Calculated properties

crystal  symmetry  experiment  functional  MLIP-relaxed volume [Å^3/atom]  formation energy from a machine learning potential at its own optimized geometries [eV per atom]  MLIP energy above competing phases (MLIP-relaxed structures) [meV atom⁻¹]
Mg3P2  R-3c  Mg3P2 (Ia-3): formation enthalpy = -464.42 kJ/mol (298 K); Mg3P2 (Pn-3m): volume = 20.75 Å³/atom (diffraction)  the learned potential PET-MAD, at its own relaxed structure and not DFT's  20.84  -0.731  92